Calculated properties

monoclinic Y2O3 (C2/m) was studied in PBE, where its modulus of rigidity (Hill average) equals 63.00 GPa, its isotropic Young's modulus in the Voigt–Reuss–Hill (VRH) scheme equals 164.7 GPa, its ΔE relative to Ia-3 equals 48.14 meV per atom, its Poisson's ratio (Voigt–Reuss–Hill average) equals 0.307 and its aggregate compressional wave velocity VP equals 6.496 km s⁻¹. In experiments on Y2O3 (Ia-3), the shear modulus is 67 GPa, the Young's modulus is 173 GPa (polycrystal, 293 K) and the longitudinal speed of sound is 6.88 km/s (at room temperature, by a pulse-echo method, on a polycrystal). In experiments on Y2O3 (cubic, Ia-3), the Poisson's ratio is 0.292 (polycrystal, 298 K, resonance). Within PBE, TiSiO4 (Cmmm) (uniaxial strain ε = +1.6% along [100]) is found to have a cell parameter a of 6.396 Å, a b-axis length of 6.369 Å, a c-axis lattice parameter of 2.788 Å, a crystallographic density Dx of 4.092 g/cm3, an average distance from each atom to its closest neighbor of 1.848 Å and a shortest Si–neighbor distance in the first coordination shell of 1.812 Å. Within PBEsol, BaZrO2Cl2 (P4mm) (remark: doubtful) is found to have a directionally averaged hole effective mass (harmonic mean) of 1.483 m_e. Within LDA, Mg6HgTe7 (R3m) is found to have a calculated band-gap energy of 1.1 eV. Within PBEsol, CsKAgScCl6 (P4/nmm) is found to have a V/N of 27 A^3/atom. Ta2MnFe (P4/mmm) was studied in LAK, where its D(E) averaged from about 0.2 eV below to about 0.2 eV above EF equals 0.520 states/eV per atom, its spin polarization near EF equals 63.94 % and its largest on-site spin moment equals 1.684 μ_B. ferroelectric LiNbO3 (R3c) (+2.4% uniaxial strain along [0001]) was studied in HSE06@PBE, where its calculated band-gap energy equals 5.4 eV. Measurements on unstrained LiNbO3 (R3c) find an optical gap of 3.7 eV (298 K). La8N4S3Se3 (Pm) was studied in r2SCAN, where its calculated Eg (direct) equals 1.844 eV. LiCaSn2 (F-43m) was studied in PW91, where its D(E) averaged from about 0.2 eV below to about 0.2 eV above EF equals 0.472 states/eV per atom and its average band velocity magnitude at EF equals 5.598 10⁵ m/s. Sc3P2 (P4/m) (-0.5% biaxial strain parallel to (001)) was studied in PBE, where its calculated band-gap energy equals 0.0 eV. Y3Sc4GaN8 (Pmmm) (uniaxial strain ε = +1% along [100]) was studied in HSE06+D3(BJ)-ATM, where its calculated Eg (direct) equals 1.131 eV. WMo3O12 (Pm) (+1% biaxial strain in the (001) plane) was studied in rev-vdW-DF2, where its elastic strain energy equals 1.918 meV per atom and its average in-plane stress (tensile positive) equals 2.453 GPa. Within PET-OMat-S (machine-learned potential), a nanosheet of GeSSe is found to have a lowest zone-center optical phonon frequency (negative if imaginary) of 127.0 cm⁻¹. IrCuAl2 (P4/mmm) (at 8 GPa) was studied in PET-MAD-S 1.6 (machine-learned potential) (remark: without LO-TO splitting), where its highest phonon wavenumber at q = 0 (without LO–TO splitting) equals 412 cm⁻¹. Within PBE0@PBE, ordered Sn0.25Ge0.25Si0.5O2 (P2/m) is found to have a calculated band-gap energy of 4.6 eV. Within rev-vdW-DF2, 4H-PbI2 is found to have a V/N of 43 A^3/atom. When PbI2 (P63mc) is measured, the volume is 41.84 Å³/atom (diffraction). Within PBE+U, GdAu6In6 (C2/m) is found to have a largest on-site spin moment of 6.990 μ_B. ordered Hf0.25Zr0.75O2 (Pmm2) (-2% biaxial strain parallel to (001)) was studied in PBEsol, where its V/N equals 11 A^3/atom. NiFe (R-3m) was studied in PBE, where its net magnetic moment μ equals 1.6 μB/atom. Measurements on Fe0.5Ni0.5 (alloy, Fm-3m) find a saturation moment per atom of 1.56 μB (single crystal, 300 K, disordered, volume magnetization). ordered Ge0.125Si0.875C (P3m1) was studied in PBE, where its calculated Eg (direct) equals 2.899 eV. Within PBE, Ta4Al3Ru (Im-3m) (remark: doubtful: the cell is unstable against strain in DFT) is found to have an elastic modulus C11 of 105.7 GPa, an elastic modulus C12 of 207.6 GPa and an elastic modulus C44 of 40.59 GPa. Within PBE, PdFe2Co (P-6m2) is found to have a V/N of 13 A^3/atom. A sheet of AlP was studied in PBE, where its electron affinity equals 3.0 eV. Within PBE, YInN2 (R-3m) is found to have a static k value of 41.